First-principles data

WC run on Ga4Al4P3As5 [Pm, monoclinic], substitutional cadmium on the gallium site (site 4 of 4), sublattice concentration 1/8 (remark: doubtful: it includes the strain energy of another functional's geometry) finished: ΔE_sub = 1.20 eV
DFT-PBEsol run on Ta2N [P-3m1, trigonal], substitutional oxygen on the nitrogen site, sublattice concentration 1/9 finished: ΔE_sub = -0.02 eV
DFT (LDA) run on Pd2SiGe [Pmc2_1, orthorhombic], (010) slab, 6.2 Å thick film (remark: doubtful) finished: vacuum work function = 4.60 eV
DFT-r2SCAN run on Sn4As3 [R-3m, rhombohedral], substitutional antimony on the arsenic site (site 1 of 2), sublattice concentration 1/12 finished: average DOS within approximately ±0.4 eV of the Fermi level = 0.308 states/eV per atom
DFT-PBE run on RuAl, (110) film, about 12 Å thick, with Zr for the outermost Al finished: vacuum work function = 4.34 eV
DFT-PBE run on MnCoPdNi [Pmm2, orthorhombic] finished: calculated band gap = 0.00 eV
DFT-PBEsol run on PbFCl-type BaFBr, neutral missing barium atom, periodic cell with 24 atoms finished: calculated occupied-unoccupied gap = 0.000 eV
LAK run on AlBAs2 [R3m], (11-20) surface, 5.5 Å film finished: calculated minimum direct band gap = 0.778 eV
DFT-PBEsol run on pyrite-type CdS2 [Pa-3], (001) surface, 15.7 Å film finished: avg. NN distance r_NN = 2.267 Å, distance between the top and bottom atomic planes of the slab = 14.00 Å, shortest nearest-neighbor distance = 2.080 Å
DFT-PBE run on NaLiN2O6 [R-3, rhombohedral] finished: total (electronic + ionic) dielectric constant = 6.8
DFT-PBEsol run on TiS2, neutral missing sulfur atom in a sheet, periodic cell with 48 atoms finished: vacuum work function = 5.61 eV
BLYP run on PbCdSSe [R3m, rhombohedral], (11-20) slab, 6.3 Å thick film finished: electron affinity χ = 3.42 eV
HSE06@PBE run on YNaOS [P3m1, trigonal], (11-20) slab, 6.4 Å thick film finished: calculated band gap = 3.72 eV
HSE06@PBE run on GeSiN2O [Cm, monoclinic], neutral missing germanium atom, periodic cell with 30 atoms finished: calculated maximum gap around the Fermi energy = 2.599 eV, calculated occupied-unoccupied gap = 0.776 eV, total magnetic moment per cell = 4 μB, largest single-site spin moment (m_max) = 0.392 μB
GFN1-xTB (tight binding) run on Ti2VC3 [Immm, orthorhombic] finished: mean atomic volume = 9.2 Å³/atom
DFT-PBE run on CsCl-type YCu finished: mean atomic volume = 21.0 Å³/atom
MACE-MPA-0 (machine-learned potential) run on TaAsP [C2/m, monoclinic], (010) slab, 10.0 Å thick film finished: surface energy = 1.60 J/m²
DFT-PBEsol run on LiAg3 [Pm-3m, cubic] finished: theoretical density = 8.619 g/cm³, avg. NN distance r_NN = 2.824 Å, unit-cell parameter a = 3.993 Å, mean bond length at the Li site for 12-fold coordination = 2.824 Å, mean bond length at the Ag site for 12-fold coordination = 2.824 Å
MS2 run on Rb2B2SeS5 [P21] (remark: doubtful: it includes the strain energy of another functional's geometry) finished: mixing energy relative to RbBSe3 and RbBS3 in the P21/c structure = -7.411 meV/atom
DFT-r2SCAN run on Ga2AlBAs4 [P3m1, trigonal], (11-20) slab, 5.8 Å thick film (remark: doubtful: it includes the strain energy of another functional's geometry) finished: surface energy = 0.60 J/m²
DFT (LDA) run on Hf3Se5S [P31m] finished: calculated band gap = 0.45 eV
DFT-PBEsol run on WMoN2 [P-3m1, trigonal] finished: stiffness matrix element C13 = 245.0 GPa, stiffness matrix element C33 = 824.0 GPa, stiffness matrix element C44 = 301.5 GPa
DFT (LDA) run on Li3AlGa2S3Se3 [Cm], (010) surface, 16.5 Å film finished: electron affinity χ = 4.58 eV
DFT-r2SCAN run on SiSn [Cm], B substituting for Si (site 5 of 5), 1 in 15 finished: unit-cell parameter a = 7.314 Å, cell parameter along the b axis = 4.226 Å, c lattice constant = 17.30 Å, average distance from the dopant site to its 4 nearest neighbors = 2.321 Å, atomic volume change ΔΩ/Ω_0 = -2.669 %
DFT-PBEsol run on NiNbO4 [P2/c, monoclinic], (001) slab, 7.5 Å thick film finished: surface energy = 1.16 J/m²
PBEsol0 run on ScAlO3 [R3c, rhombohedral] finished: calculated band gap = 7.34 eV
DFT-PBE run on MgCdS2 [P3m1] finished: unit-cell parameter a = 4.122 Å, c lattice constant = 6.674 Å, theoretical density = 3.396 g/cm³, avg. NN distance r_NN = 2.494 Å, mean bond length at the S site for 4-fold coordination = 2.518 Å
PBE0@PBE run on monoclinic GeP, atomically thin sheet, 1L finished: ionization energy = 6.36 eV
PBEsol+D3(BJ) run on CdZnSSe [Pmc21], (010) surface, 21.1 Å film (remark: doubtful: it includes the strain energy of another functional's geometry) finished: surface energy = 0.61 J/m²
HSE03 run on MgZnO2 [P4/mmm] finished: calculated minimum direct band gap = 4.383 eV [experiment: MgZnO2 (alloy, P63mc): band gap 4.5 eV (film)]
SevenNet-0 (machine-learned potential) run on Ca2CrWO8 [I-4m2, tetragonal] finished: shear modulus (VRH average) = 21.11 GPa, modulus of elasticity (Hill average) = 56.79 GPa, Γ-point frequency of the computational cell's topmost phonon branch = 906.6 cm-1, mixing energy relative to CaCrO4 and CaWO4 in the I41/amd structure = 22.66 meV/atom
PW91 run on GaS, atomically thin sheet finished: ionization energy = 6.32 eV